{"formula": "Mn6AlGaC2", "sg": "P4/mmm", "xc": "SevenNet-0 (machine-learned potential)", "remark": "without LO-TO splitting", "highest-frequency Γ mode without LO–TO splitting [cm^-1]": 587}
{"formula": "rubidium hydride (RbH)", "sg": "Fm-3m", "case": "in the unit cell of KH", "xc": "r²SCAN", "theoretical Eg [eV]": 3.18}
{"formula": "ordered In0.5Ga0.5P", "sg": "P3m1", "case": "-1.5% biaxial strain parallel to (0001)", "xc": "r²SCAN", "mean atomic volume [A^3/atom]": 22.4}
{"formula": "Mn6SnGeC2", "sg": "P4/mmm", "case": "-1.5% biaxial strain parallel to (001)", "xc": "PET-OMat-S (machine-learned potential)", "strain energy [meV atom⁻¹]": 5.458, "direction-averaged in-plane stress σip (positive for tension) [GPa]": -5.580}
{"formula": "α-V2O5", "sg": "Pmmn", "xc": "PBE+D3(BJ)", "mean atomic volume [A^3/atom]": 12.9, "measured": "volume = 12.65 Å³/atom (diffraction)"}
{"formula": "InMgBiH6", "sg": "P3m1", "xc": "r²SCAN", "mh* (harmonic average over directions) [m₀]": 0.916}
{"formula": "LiSbOS", "sg": "R3m", "xc": "vdW-DF-C09", "remark": "without LO-TO splitting", "highest-frequency Γ mode without LO–TO splitting [cm^-1]": 355}
{"formula": "GaAl2N3", "sg": "P3m1", "xc": "PBE+D3", "theoretical Eg [eV]": 2.82, "measured": "GaAl2N3 (alloy, P63mc): band gap = 4.87 eV (film, optical transmittance and reflectance)"}
{"formula": "RbNa7Ni2O6", "sg": "C2/m", "xc": "r²SCAN", "maximum local spin moment [μB]": 1.470}
{"formula": "CuSnO2", "sg": "Imma", "case": "+1% biaxial strain parallel to (100)", "xc": "GGA-PBEsol", "net spin moment [μ_B/atom]": 0.08}
{"formula": "TiMoS4", "sg": "P-6m2", "xc": "LDA", "remark": "doubtful", "density of states N(E) averaged over approximately EF ± 0.2 eV [states/eV per atom]": 0.199}
{"formula": "In2GeSiO7", "sg": "Cm", "xc": "SevenNet-0 (machine-learned potential)", "mean atomic volume [A^3/atom]": 12.9}